formula  space group  case  method  remark  result  experiment
Al2Ga4P3As3  P3m1  neutral P_As center (site 3 of 3), 36-atom supercell  HSE06 hybrid DFT  -  calculated widest gap near the Fermi level 1.759 eV; calculated gap between filled and empty levels 1.759 eV  -
BN (boron nitride)  -  Sn_B center in a sheet, +1.6% in-plane biaxial strain, 1 in 16 substituted  DFT (PBEsol)  -  calculated widest gap near the Fermi level 3.487 eV; calculated gap between filled and empty levels 0.584 eV  -
BaS2  C2/c  -  DFT-LDA  -  calculated widest gap near the Fermi level 1.399 eV; calculated gap between filled and empty levels 1.399 eV  BaS2 (C2/c): band gap 2.72 eV (nanostructure, diffuse reflectance)
SnMg2SiN4  I-4  -  HSE06@PBE  -  calculated widest gap near the Fermi level 3.546 eV; calculated gap between filled and empty levels 3.546 eV  -
HgCdMgS3  P3m1  neutral V_S center (next to 3 Cd and 1 Hg), 24-atom supercell  HSE06@PBE  -  calculated widest gap near the Fermi level 2.204 eV; calculated gap between filled and empty levels 2.204 eV  -
MgZn2O3  P3m1  neutral Mg interstitial, under +0.75% of biaxial strain in the (0001) plane ({111} on the underlying cubic axes), 24-atom cell  PBE+D3(BJ)  -  calculated widest gap near the Fermi level 1.082 eV; calculated gap between filled and empty levels 0.000 eV  MgZn2O3 (alloy, P63mc): band gap 3.99 eV (film, optical transmission)
Na2AgIn3S6  C2/m  As substituting for S (site 2 of 2), 1 in 18  DFT (PBE)  -  calculated widest gap near the Fermi level 0.637 eV; calculated gap between filled and empty levels 0.000 eV  -
Cd2PI  P3m1  -  HSE06 hybrid DFT  -  calculated widest gap near the Fermi level 0.931 eV; calculated gap between filled and empty levels 0.931 eV  -
α-silicon nitride  P31c  Sb_Si center (site 2 of 2), 1 out of 12  mBJ  -  calculated widest gap near the Fermi level 1.968 eV; calculated gap between filled and empty levels 0.984 eV  undoped Si3N4 (P31c): optical gap 5.6 eV (powder, diffuse reflectance edge)
AlInGa6N8  P-42m  neutral V_N center (next to 1 Al and 3 Ga), 32-atom supercell  DFT (PBEsol)  -  calculated widest gap near the Fermi level 1.702 eV; calculated gap between filled and empty levels 0.000 eV  -
NbLi3S4  P-43m  -  HSE06@PBE  -  calculated widest gap near the Fermi level 4.057 eV; calculated gap between filled and empty levels 4.057 eV  -
BiSb3Te6  -  As_Te center (site 1 of 6) in a sheet, 1 out of 12  DFT (PBEsol)  -  calculated widest gap near the Fermi level 0.662 eV; calculated gap between filled and empty levels 0.000 eV  -
LaGaO3 (lanthanum gallate)  Imma  -  optB88-vdW  -  calculated widest gap near the Fermi level 3.587 eV; calculated gap between filled and empty levels 3.587 eV  LaGaO3 (orthorhombic perovskite, Pnma): band gap 4.4 eV
Al3InAs4  Amm2  neutral V_In center, 32-atom supercell  DFT-LDA  doubtful  calculated widest gap near the Fermi level 0.667 eV  -
hexagonal yttrium oxide  P-3m1  N_O center (6-fold site), +1% (0001) epitaxial strain, dopant fraction 1/18  HSE06@PBE  -  calculated widest gap near the Fermi level 2.745 eV; calculated gap between filled and empty levels 1.615 eV; net spin moment of the cell 1 μB; largest spin moment on one atom 0.261 μB  undoped Y2O3 (cubic, Ia-3): band gap 5.6 eV
Sn3HfS8  R-3m  neutral V_Sn center, 24-atom supercell  DFT (PBEsol)  -  calculated widest gap near the Fermi level 0.844 eV; calculated gap between filled and empty levels 0.844 eV  -
Ga3Sb2As  Imm2  neutral F_i center, 30-atom supercell  r2SCAN meta-GGA  -  calculated widest gap near the Fermi level 0.304 eV; calculated gap between filled and empty levels 0.000 eV  -
AlGa5P6  P3m1  -  PBE0@PBE  -  calculated widest gap near the Fermi level 2.798 eV; calculated gap between filled and empty levels 2.798 eV  -
GeSiO4  C2221  Bi_Ge center, 1 out of 4  HSE06@PBE  -  calculated widest gap near the Fermi level 3.531 eV; calculated gap between filled and empty levels 1.560 eV; net spin moment of the cell 1 μB; largest spin moment on one atom 0.173 μB  -
Cd4MnTe5  I-4  -  HSE06 hybrid DFT  -  calculated widest gap near the Fermi level 1.648 eV; calculated gap between filled and empty levels 1.648 eV; largest spin moment on one atom 4.436 μB  Cd0.8Mn0.2Te (alloy, F-43m): band gap 1.9 eV (0 K, band-edge photoluminescence)
2H-aluminum phosphide  -  Ge_Al center, 1 out of 18  RPBE+D3  -  calculated widest gap near the Fermi level 1.331 eV; calculated gap between filled and empty levels 0.000 eV  undoped AlP (F-43m): band gap 2.5 eV (4 K, excitonic edge of the indirect gap)
Al2ScYN4  P2/m  neutral V_Y center, 32-atom supercell  HSE06 hybrid DFT  doubtful: the moment doesn't fit the electron count, so bands are partly filled on this k-mesh  calculated widest gap near the Fermi level 1.571 eV; calculated gap between filled and empty levels 0.000 eV; net spin moment of the cell 2.498 μB; largest spin moment on one atom 0.283 μB  -
TiGe3Si2N8  Pm  S_N center (site 2 of 8), 1 out of 24  PBE+rVV10L  -  calculated widest gap near the Fermi level 1.829 eV; calculated gap between filled and empty levels 0.000 eV  -
HfSiO4 (hafnium silicate)  Cmmm  neutral V_O center (next to 1 Hf and 2 Si), 24-atom supercell  HSE06@PBE  -  calculated widest gap near the Fermi level 3.368 eV; calculated gap between filled and empty levels 0.620 eV  undoped HfSiO4 (amorphous): band gap 6.0 eV
Pb3Se2Te  C2/m  Na substituting for Pb (site 2 of 2), 1 in 15  AM05  -  calculated widest gap near the Fermi level 0.646 eV; calculated gap between filled and empty levels 0.000 eV  -
SnHfZn2O6  R3  neutral V_Hf center, 40-atom supercell  r2SCAN meta-GGA  -  calculated widest gap near the Fermi level 2.571 eV; calculated gap between filled and empty levels 0.000 eV  -
AlBAs2  I212121  P_As center (site 1 of 3), 1 out of 16  HSE06@PBE  -  calculated widest gap near the Fermi level 1.480 eV; calculated gap between filled and empty levels 1.480 eV  -
beta-gallium(II) sulfide  P63/mmc  -  HSE06 hybrid DFT  -  calculated widest gap near the Fermi level 2.346 eV; calculated gap between filled and empty levels 2.346 eV  band gap 2.53 eV
periclase (magnesium oxide)  -  neutral V_O center, 32-atom supercell  PBE0  -  calculated widest gap near the Fermi level 5.077 eV; calculated gap between filled and empty levels 5.077 eV  undoped MgO (rock-salt, Fm-3m): band gap 7.8 eV (approximate)
LiF  Fm-3m  neutral Li vacancy, 32-atom cell  DFT (PBEsol)  -  calculated widest gap near the Fermi level 9.059 eV; calculated gap between filled and empty levels 0.000 eV  undoped LiF (Fm-3m): band gap 13.6 eV (direct)
InYN2  R-3m  -  DFT (PBE)  -  calculated widest gap near the Fermi level 1.722 eV; calculated gap between filled and empty levels 1.722 eV  -
PbSb2O3S3  Cm  neutral V_O center (site 1 of 2), 27-atom supercell  DFT (PBEsol)  -  calculated widest gap near the Fermi level 0.758 eV; calculated gap between filled and empty levels 0.758 eV  -